DFT results

Task: estimate the G0W0 with spin-orbit coupling result for ordered In0.25Al0.75N (Cm, #8).
Answer: theoretical band gap 3.95 eV

Task: estimate the DFT-r2SCAN result for the (100) surface of Pd2GaTe (P21/c, #14).
Answer: surface energy 0.35 J/m²

Q: What does DFT-PBEsol give for the (10-10) surface of SrPd6Sn4 (P-6m2) (remark: perhaps lowered by a distortion)?
A: The surface energy is 1.09 J/m².

Q: What does r2SCAN+rVV10 give for Sc4In2O9 (P-1)?
A: The density is 5.13 g/cm³, the energy above competing phases is 42 meV/atom and the cohesive energy is 6.39 eV/atom.

Q: What does DFT-r2SCAN give for ordered ScSe0.75S0.25 (Cmmm, #65)?
A: The formation energy is -1.89 eV per atom.

Q: What does DFT-r2SCAN give for the (10-10) surface of silicon pyrophosphate (SiP2O7) (P63/m, #176)?
A: The surface energy is 0.99 J/m².

Task: estimate the DFT-HSE06 result for half-Heusler HfNiSn (F-43m).
Answer: theoretical least direct gap 1.50 eV and theoretical band gap with spin-orbit coupling 0.40 eV
In the lab, it shows a band gap of 0.49 eV (roughly, above 200 K, from the activation of conduction, on a single crystal).

Q: What does derived from AMSET without the carriers' screening of phonons (r2SCAN's bands fitted to HSE06's, with spin-orbit coupling), and from the phonons' Boltzmann equation (r2SCAN) give for In2Ga4O9 (P-3c1)?
A: The peak figure of merit with electrons at 900 K for the lattice scaled from 300 K is 0.086.

Q: What does DFT-r2SCAN give for CrB-type HfAl (Cmcm, #63)?
A: The volume is 18.8 Å³ per atom.

Task: estimate the r2SCAN+U result for CrVO3 (R3c).
Answer: free path beyond which half of the heat is carried at 300 K by the Boltzmann equation in r2SCAN+U 62.9 nm, share of the heat-carrying phonons' scattering that is by four-phonon collisions at 300 K by the Boltzmann equation in r2SCAN+U 2.0 % and share of the lattice thermal conductivity in r2SCAN+U at 300 K that is left in grains of 50 nm 44.8 %

Q: What does phonons alone in r2SCAN, at 300 K give for Pd5InTe (P4/mmm, #123)?
A: The mean free path of electrons at 300 K in r2SCAN is 8.7 nm.

Task: estimate the r2SCAN+DMFT at 600 K with a fixed double counting result for CrMnSi2 (P21, #4).
Answer: resistivity's change with a tenth of the assumed scattering rate 31 % and paramagnet's electronic thermal conductivity at 600 K by DMFT 10.2 W/(m K)

Task: estimate the r2SCAN+rVV10 result for CuIn5Te8 (P-4, #81).
Answer: magnetic moment 0.00 μB per atom

Q: What does r2SCAN+rVV10, from the elastic constants give for ordered CaTe0.25Se0.75 (R3m, #160)?
A: The longitudinal sound speed of a polycrystal is 3.61 km/s, the shear sound speed of a polycrystal is 1.12 km/s and the Debye temperature from the elastic constants is 109 K.

Task: estimate the DFT-r2SCAN result for cubic GaV4Se8.
Answer: largest atomic moment 1.28 μB, magnetisation 0.22 T, size of the spin polarisation at Fermi level 75 % and lead of parallel spins over the best other order 11 meV per magnetic atom
Measurements on GaV4Se8 (rhombohedral distorted lacunar spinel, R3m) find a saturation moment per atom of 0.06538 μB (1.8 K, SQUID magnetometry).

Task: estimate the DFT-r2SCAN result for the (301) surface of TcIr4 (I4/m, #87).
Answer: work function 4.92 eV

Task: estimate the r2SCAN+rVV10 result for the (110) surface of TlSeS (C2, #5) (remark: perhaps lowered by a distortion).
Answer: surface energy 0.31 J/m²

Task: estimate the DFT-HSE06 result for 4H-zinc sulphide.
Answer: volume 20.0 Å³ per atom
In the lab, ZnS (P63mc) shows a volume of 19.81 Å³/atom (4-layer polytype, diffraction).

Task: estimate the DFT-r2SCAN result for Sr2YSbO6 (P21/c).
Answer: volume 14.1 Å³ per atom

Task: estimate the perturbation theory (r2SCAN) result for Y2TeSe2 (Immm, #71).
Answer: electronic permittivity, as AMSET was given it 6.7

Task: estimate the G0W0@r2SCAN result for lithium borocarbide (LiBC) (P63/mmc, #194).
Answer: theoretical least direct gap by G0W0 with spin-orbit coupling 2.05 eV and theoretical excess of the least direct gap over the band gap by G0W0 with spin-orbit coupling 0.35 eV

Q: What does DFT-r2SCAN give for MoCr5 (Cmmm, #65)?
A: The shear modulus is 117 GPa and the Young's modulus is 268 GPa.

Q: What does phonons alone in r2SCAN, at 300 K give for Th2Cu7Al3 (P2/m)?
A: The mean free path of electrons at 300 K in r2SCAN is 6.9 nm.

Task: estimate the DFT-r2SCAN result for Sc2Ni2Sn (P4/mbm, #127).
Answer: volume 16.8 Å³ per atom
Experimentally, it has a volume of 17.00 Å³/atom (diffraction).